DFT results

Compound & Symmetry & System & Theory & Remark & Result & measured \\
\hline
Pt2CoNi & I-4m2, No. 119 & - & revPBE & - & density of states N(E) averaged over approximately EF ± 0.2 eV 1.143 states/eV per atom; average band velocity magnitude at EF 2.995 10⁵ m/s; spin polarization P close to the Fermi level -56.78 %; maximum spin magnetic moment on a single atom 1.887 μB & - \\
Ge3Sn2C3 & P3m1, No. 156 & +3.6% [0001] uniaxial strain & PBE & - & density of states N(E) averaged over approximately EF ± 0.2 eV 0.320 states/eV per atom & - \\
HfNb2N3 & I4/mmm, No. 139 & - & rev-vdW-DF2 & doubtful: it includes the strain energy of another functional's geometry & formation energy per atom -1.55 eV per atom & - \\
rock-salt InSb & Fm-3m & - & MS2 & - & cell volume per atom 27.3 A^3/atom & InSb (F-43m): volume 34.12 Å³/atom (diffraction) \\